According to HSE, Pb$_3$WO$_6$ [#146] has a theoretical bandgap energy of 3.00 eV.
According to r2SCAN+rVV10, BaAl2Po4 [P4/nbm] has a theoretical bandgap energy of 1.29 eV.
At the HSE level, Ba$_2$BeBiN [#84] shows a theoretical bandgap energy of 0.41 eV.
As measured, LuPO4 (I41/amd) has an optical gap of 8.6 eV (host exciton creation energy). At the HSE level, zircon-type lutetium phosphate shows a theoretical bandgap energy of 7.99 eV.